* monoclinic Y6AsPSe4 in C2/m: PET-OMAD-S (machine-learned potential) arithmetic mean of the Voigt and Reuss shear moduli 39.35 GPa, isotropic Young's modulus in the Voigt–Reuss–Hill (VRH) scheme 102.9 GPa, highest phonon frequency at q = 0 for the cell used in the calculation 301.9 cm⁻¹, excess enthalpy over a mechanical mixture of P-3m1 Y3PSe2 and P-3m1 Y3AsSe2 0.387 meV atom⁻¹, Poisson's ratio (Voigt–Reuss–Hill average) 0.308, longitudinal wave speed cL in a polycrystal 4.956 km s⁻¹
* hexagonal titanium monoselenide in P-6m2: LDA lowest zone-centre optic mode frequency (negative when imaginary) 278.0 cm⁻¹
* Ti4ZrRh in P4/mmm: PET-OMat-S (machine-learned potential) bulk modulus B0 111 GPa
* monoclinic Ba2N2Br in C2/c: PBEsol electronic DOS in a window of about ±0.2 eV centered on the Fermi energy 0.448 states/eV per atom, arithmetic mean of the Voigt and Reuss shear moduli 21.13 GPa, isotropic Young's modulus in the Voigt–Reuss–Hill (VRH) scheme 54.09 GPa, Poisson's ratio (Voigt–Reuss–Hill average) 0.280, longitudinal wave speed cL in a polycrystal 3.605 km s⁻¹, transverse elastic wave velocity in the polycrystal 1.994 km s⁻¹
* RbLiZrF6 in P312: LDA formation energy from the elements -3.84 eV/atom
* tetragonal tantalum monoxide in P4/nmm: HSE06 electronic DOS in a window of about ±0.2 eV centered on the Fermi energy 0.486 states/eV per atom, mean Fermi velocity ⟨vF⟩ 5.369 10⁵ m/s
* tetragonal BeCu2GeTe4 in I-42m: HSE06 V/N 25.8 Å³/atom
* brookite titanium dioxide in Pbca, +2.25% shear deformation between [100] and [001]: GFN1-xTB (tight binding) lowest zone-centre optic mode frequency (negative when imaginary) 84.66 cm⁻¹
* tetragonal Zr4GeSi in I422, -4.5% isotropic strain within the (100) plane: PBEsol electronic DOS in a window of about ±0.2 eV centered on the Fermi energy 0.468 states/eV per atom, elastic strain energy 71.26 meV atom⁻¹, mean in-plane stress σ∥ (positive = tensile) -13.99 GPa
* trigonal Hg4Se3Te in P3m1: r2SCAN (remark: without LO-TO splitting) highest optical phonon frequency at Γ 172 cm⁻¹
* tetragonal BeNa2SnS4 in I-4: PBEsol formation energy from the elements -0.90 eV/atom
* monoclinic InSn in P21/m: HSE06 computed band gap 0.00 eV [lab value: InSn (phase not stated): band gap 0 eV (a metal, no gap)]
* rhombohedral lead(IV) sulfide in R-3m: HSE06+D3(BJ) computed band gap 0.00 eV
* full-Heusler Ba2AuSb: PBEsol V/N 33.3 Å³/atom
* cubic Ta2MoIr in Fm-3m, at the lattice parameters of Ta2NbIr: PET-MAD-S 1.6 (machine-learned potential) lowest zone-centre optic mode frequency (negative when imaginary) 111.3 cm⁻¹
* cubic Sr3AsBr3 in Pm-3m: GLLB-SC me* 0.46 m0
* SrMgPtGe2 in I-4m2, +2.25% biaxial strain in the (001) plane, other dimensions held: r2SCAN electronic DOS in a window of about ±0.2 eV centered on the Fermi energy 0.346 states/eV per atom, elastic strain energy 10.56 meV atom⁻¹, mean in-plane stress σ∥ (positive = tensile) 3.420 GPa
* rhombohedral MgY2HfO6 in R3: r2SCAN V/N 12.7 Å³/atom
* rhombohedral bismuth(III) sulfide in R-3m: rVV10 V/N 26.7 Å³/atom [lab value: Bi2S3 (Pnma): volume 25.11 Å³/atom (diffraction)]
* hexagonal ScNiSn in P63mc: r2SCAN formation energy from the elements -0.65 eV/atom
* BaHg in Pm-3m: PBEsol calculated density 8.241 g/cm³, mean distance to the closest neighbouring atom 3.536 Å, a-axis length 4.083 Å, average distance from the Ba site to its 8 nearest neighbors 3.536 Å [lab value: a = 4.125 Å (CsCl type)]
* tetragonal PtNi2Si3 in P4/mmm: PBEsol electronic DOS in a window of about ±0.2 eV centered on the Fermi energy 0.264 states/eV per atom
* o-hafnia in Pca21: r2SCAN formation energy from the elements -3.78 eV/atom [lab value: HfO2 (phase not stated): formation enthalpy -271 kcal/mol (298 K)]
* InAlS3 in R3c, -4.5% uniaxial strain along [0001]: PBEsol lowest zone-centre optic mode frequency (negative when imaginary) 86.29 cm⁻¹, average lattice thermal conductivity at 300 K 4.294 W m⁻¹ K⁻¹, κL (⊥ c, 300 K) 3.893 W m⁻¹ K⁻¹, lattice thermal conductivity in the c direction at 300 K 5.095 W m⁻¹ K⁻¹, isotropic average of the lattice thermal conductivity tensor at 300 K in the absence of isotopic disorder 4.304 W m⁻¹ K⁻¹
* triclinic Zn3As2O8 in P-1: PBEsol computed Eg (direct) 2.233 eV
* rhombohedral Ge5SSe3Te in R3m: r2SCAN a-axis length 3.946 Å, c-axis lattice parameter 53.40 Å, calculated density 5.255 g/cm³, mean distance to the closest neighbouring atom 2.642 Å, minimum first-shell distance around Se 2.628 Å, largest Se–ligand distance in the first coordination shell 3.181 Å
* KTiO3 in C2/m: r2SCAN (remark: doubtful) directionally averaged hole effective mass (harmonic mean) 3.367 m0
* cubic TiAuIn in F-43m: PBEsol directionally averaged hole effective mass (harmonic mean) 0.967 m0, arithmetic mean of the Voigt and Reuss shear moduli 46.28 GPa, isotropic Young's modulus in the Voigt–Reuss–Hill (VRH) scheme 123.0 GPa, c11 164.7 GPa, c12 96.67 GPa
* orthorhombic Mg2Al2O5 in Ima2: r2SCAN+D3(BJ) formation energy from the elements -3.10 eV/atom
* tetragonal HfTiN2O in I4mm, +1.6% isotropic strain within the (110) plane: PBEsol computed Eg (direct) 1.205 eV
* trigonal W4Se5Te3 in P3m1: HSE06 computed Eg (direct) 0.882 eV
* hexagonal Zr3IrZnNiAl3 in P-6: HSE06 computed band gap 0.00 eV